DFT results

## InCl in Fm-3m, No. 225
WC results
volume: 30.7 Å³/atom
lab value: InCl (P213): volume = 29.56 Å³/atom (diffraction)

## Al in Fm-3m, No. 225, +2% axial strain in the [001] direction
GGA-PBE results
volume: 16.6 Å³/atom
lab value: unstrained Al (Fm-3m): volume = 16.41 Å³/atom (diffraction)

## ThCr2Si2-type LaIr2Si2
GGA-PBE results
volume: 17.8 Å³/atom
lab value: volume = 17.18 Å³/atom (diffraction)

## CaGeO3 in R-3c
r²SCAN results
volume: 14.4 Å³/atom
lab value: CaGeO3 (Pnma): volume = 10.32 Å³/atom (diffraction)

## Li3Sb in Fm-3m
MACE-MPA-0 (machine-learned potential) results
volume: 17.6 Å³/atom
lab value: volume = 17.64 Å³/atom (diffraction)

## NaCl-type ScSb, +0.5% (110) biaxial strain
GGA-PBE results
volume: 25.5 Å³/atom
lab value: unstrained ScSb (Fm-3m): volume = 25.05 Å³/atom (diffraction)

## TiAgGa2 in P-6m2, No. 187
r²SCAN results
volume: 16.4 Å³/atom

## YGa2 in P6/mmm
GGA-PBEsol results
volume: 20.2 Å³/atom
lab value: volume = 21.05 Å³/atom (diffraction)

## CaC2 in I4/mmm, No. 139, +0.8% (100) biaxial strain
optB88-vdW results
volume: 15.9 Å³/atom
lab value: unstrained CaC2 (P-1): volume = 16.32 Å³/atom (diffraction)

## InAl2N3 in P3m1, No. 156
GGA-PBEsol results
volume: 12.1 Å³/atom

## wurtzite MgSe in P63mc, No. 186
GGA-PBE results
volume: 27.5 Å³/atom

## ordered Mo0.125W0.875 in Im-3m, No. 229
MACE-MPA-0 (machine-learned potential) results
volume: 16.0 Å³/atom

## zinc-blende CdS, at 8 GPa
GGA-PBE results
volume: 23.3 Å³/atom
lab value: CdS (F-43m) at ambient pressure: volume = 24.81 Å³/atom (diffraction)

## AlB2-type ZrB2
r²SCAN results
volume: 10.3 Å³/atom
lab value: volume = 10.18 Å³/atom (diffraction)

## cubic AlAs
GGA-PBEsol results
volume: 23.0 Å³/atom
lab value: volume = 22.67 Å³/atom (diffraction)

## inverse perovskite Sr3NSb
PET-OMAD-S+D3(BJ) (machine-learned potential) results
volume: 25.8 Å³/atom

## SrCd2Sb2 in P-3m1, No. 164
GGA-PBEsol results
volume: 29.6 Å³/atom
lab value: volume = 30.04 Å³/atom (diffraction)

## SrMgGe in P-6m2, No. 187
GGA-PBE results
volume: 28.8 Å³/atom

## TaMo3 in P4/mmm, No. 123
GGA-PBE results
volume: 16.3 Å³/atom

## alpha-Sc
PET-OMAD-S (machine-learned potential) results
volume: 23.6 Å³/atom
lab value: volume = 25.00 Å³/atom (diffraction)

## wurtzite CdTe in P63mc, No. 186, at 3 GPa
GGA-PBEsol results
volume: 32.2 Å³/atom
lab value: CdTe (F-43m) at ambient pressure: volume = 34.01 Å³/atom (diffraction)

## TaVC in P3m1, No. 156
PET-OMat-S (machine-learned potential) results
volume: 12.5 Å³/atom

## NaInO2 in R-3m, No. 166, -0.5% axial strain in the [0001] direction
GGA-PBEsol results
volume: 12.4 Å³/atom

## α-quartz-type BeF2
LDA results
volume: 10.2 Å³/atom
lab value: volume = 11.21 Å³/atom (100 K, diffraction)

## ordered Sr0.5Ca0.5Te in P4/mmm, No. 123
PET-OMAD-S (machine-learned potential) results
volume: 33.7 Å³/atom

## Hf2ZrB6 in R-3m, No. 166
PET-OMAD-S (machine-learned potential) results
volume: 9.9 Å³/atom